{"formula": "O1-nickel dioxide", "sg": "P-3m1, no. 164", "case": "Ti substitutional on Ni (Ti_Ni)", "xc": "the study of a defect (r2SCAN+rVV10, against HSE06's band edges)", "E_form (mid-gap Fermi level, growth conditions favoring the defect) [eV]": 1.34}
{"formula": "Pb16Zr12Ti3OsO48 (101)", "sg": "P1, no. 1", "xc": "r2SCAN", "remark": "perhaps lowered by a distortion", "specific surface energy [J m⁻²]": 0.98}
{"formula": "La2O2(O2)", "sg": "C2/m", "xc": "r2SCAN", "E_f [eV/atom]": -3.12}
{"formula": "Pr2MgPd2", "sg": "P4/mbm, no. 127", "xc": "r2SCAN", "shear modulus of elasticity [GPa]": 25, "elastic modulus (E) [GPa]": 66}
{"formula": "SrPd6Cu6", "sg": "Immm, no. 71", "xc": "r2SCAN", "volume [Å^3/atom]": 14.6}
{"formula": "CuSn2As3", "sg": "Imm2, no. 44", "case": "no spin", "xc": "r2SCAN+rVV10", "density [g/cm³]": 5.76, "cohesive energy [eV/atom]": 3.47, "DOS at the Fermi level [per eV per atom]": 0.064}
{"formula": "MgRhIn4", "sg": "I4/mcm, no. 140", "xc": "r2SCAN+rVV10", "shear modulus of elasticity [GPa]": 21, "elastic modulus (E) [GPa]": 57}
{"formula": "ThCr2Si2-type ScCo2Si2", "xc": "r2SCAN", "density [g/cm³]": 5.43, "energy relative to competing phases [meV/atom]": -58, "cohesive energy [eV/atom]": 5.28, "DOS at the Fermi level [per eV per atom]": 0.42}
{"formula": "FeNi3Be2", "sg": "P4/mmm", "xc": "r2SCAN", "r.m.s. velocity on the Fermi surface [10⁵ m/s]": 6.20, "unscreened plasma frequency along a [eV]": 5.79, "b-axis plasma frequency [eV]": 5.79, "unscreened plasma frequency along c [eV]": 6.10}
{"formula": "SnIrO4", "sg": "P21/c, no. 14", "xc": "r2SCAN", "net magnetization [Bohr magnetons per atom]": 0.00}
{"formula": "In15Ge16ReTe48", "sg": "C2, no. 5", "xc": "r2SCAN+rVV10", "E_f [eV/atom]": -0.24}
{"formula": "CsUVO6", "sg": "P21/c", "xc": "r2SCAN+rVV10", "net magnetization [Bohr magnetons per atom]": 0.00}
{"formula": "zinc blende beryllium telluride", "xc": "r2SCAN with spin-orbit coupling", "Δ_SO (r2SCAN+SOC) [eV]": 0.931, "r2SCAN spin splitting at the valence band maximum [meV]": 0.000, "CB-edge spin splitting Δ_c from r2SCAN [meV]": 0.000, "r²SCAN linear spin-splitting constant α_CBM [eV Å]": 0.01, "Rashba contribution to the spin texture at the conduction band edge (r2SCAN) [%]": 0.00}
{"formula": "CsAuSnS3", "sg": "P4/mcc, no. 124", "xc": "HSE06", "calculated min. direct gap [eV]": 2.96, "calculated band gap with SOC [eV]": 2.78}
{"formula": "BaSrO2", "sg": "R-3m", "case": "interstitial Cl", "xc": "the study of a defect in DD-RSH-CAM (on r2SCAN's structures)", "E_C − E_D (DD-RSH-CAM) [eV]": 3.90, "DD-RSH-CAM acceptor ionisation energy of the defect, measured from the valence band edge [eV]": 2.91, "DD-RSH-CAM depth of the defect's deepest level from the nearer band edge [eV]": 2.46}
{"formula": "Mg2ZrO4", "sg": "C2/m, no. 12", "case": "Na interstitial defect (Na_i)", "xc": "the study of a defect (r2SCAN, against HSE06's band edges, with one trapped carrier's self-interaction removed)", "E_form (mid-gap Fermi level, growth conditions favoring the defect) [eV]": -1.41, "formation energy of the interstitial with the Fermi level at midgap, referenced to the pure element [eV]": -1.52}
{"formula": "CaAuCd (210)", "sg": "Pnma, no. 62", "xc": "r2SCAN", "specific surface energy [J m⁻²]": 0.71}
{"formula": "ScZr5N6", "sg": "C2/m", "xc": "r2SCAN", "density [g/cm³]": 6.79, "energy relative to competing phases [meV/atom]": 6, "cohesive energy [eV/atom]": 7.09, "DOS at the Fermi level [per eV per atom]": 0.28}
{"formula": "KAlTe2", "sg": "I4/mcm", "xc": "HSE06", "calculated min. direct gap [eV]": 2.54, "calculated band gap with SOC [eV]": 2.26}
{"formula": "Cu3Ag", "sg": "P4/nmm, no. 129", "case": "C interstitial defect (C_i)", "xc": "r2SCAN", "remark": "for that concentration alone", "interstitial carbon binding energy [eV]": -2.45}
{"formula": "Mg2InTaO6", "sg": "R3, no. 146", "xc": "r2SCAN", "volume [Å^3/atom]": 11.2}
{"formula": "NaBa4Al2B8O18Br3", "sg": "P42nm, no. 102", "xc": "an estimate of Ce³⁺'s light (PBEsol ΔSCF and a learned potential's force constants, scaled to measurement)", "est. Ce(III) 5d-to-4f transition energy in emission [eV]": 3.65}
{"formula": "Zr27Ti9BN36", "sg": "Cm, no. 8", "case": "no spin", "xc": "r2SCAN", "volume [Å^3/atom]": 11.5}
{"formula": "AsSe2", "sg": "C2", "xc": "a learned potential, on slabs that it relaxed and DFT didn't", "area-weighted surface energy of the Wulff shape (MLIP-relaxed slabs, no DFT relaxation) [J m⁻²]": 0.34, "Wulff area fraction of the main facet family from slabs relaxed with a machine-learning potential but not with DFT [%]": 53, "flatness of the Wulff construction from slabs optimized with a machine-learned interatomic potential and not with DFT": 2.38, "equilibrium morphology elongation (slabs optimised with an ML potential, not with DFT)": 1.08, "equilibrium morphology sphericity (slabs optimised by ML potential, not by DFT)": 0.79}
{"formula": "MgRh3In3", "sg": "R-3m", "xc": "r2SCAN+rVV10", "largest atom-resolved magnetic moment [μ_B]": 0.16, "saturation magnetization [T]": 0.05, "magnitude of the spin polarisation of the Fermi-level density of states [%]": 26, "ferromagnetic stabilization energy relative to the lowest competing magnetic order [meV per magnetic atom]": 5}
{"formula": "diruthenium phosphide (001)", "sg": "Pnma, no. 62", "xc": "r2SCAN", "specific surface energy [J m⁻²]": 1.91}
{"formula": "Cs2CaCl4", "sg": "I4/mmm, no. 139", "xc": "r2SCAN", "bulk elastic modulus [GPa]": 20}
{"formula": "Ba3Hf2O7", "sg": "I4/mmm", "xc": "r2SCAN", "remark": "no self-trapped carrier was found", "stabilization energy due to electron self-trapping [eV]": 0.00, "self-trapping energy of a metal- or metalloid-centered electron polaron [eV]": 0.00}
{"formula": "TiBiH", "sg": "P4/nmm", "xc": "r2SCAN+D4", "bulk elastic modulus [GPa]": 47}
{"formula": "Zr4RuTe4", "sg": "I4/m, no. 87", "xc": "r2SCAN", "remark": "the magnetic order is undecided", "largest atom-resolved magnetic moment [μ_B]": 1.26, "saturation magnetization [T]": 0.00, "magnitude of the spin polarisation of the Fermi-level density of states [%]": 0.00}
{"formula": "W7Mo24Pt (311)", "sg": "Fm-3m, no. 225", "xc": "r2SCAN", "specific surface energy [J m⁻²]": 3.31}
{"formula": "Sr2Ca(BO3)2", "sg": "C2/c, no. 15", "xc": "HSE06", "volume [Å^3/atom]": 13.1}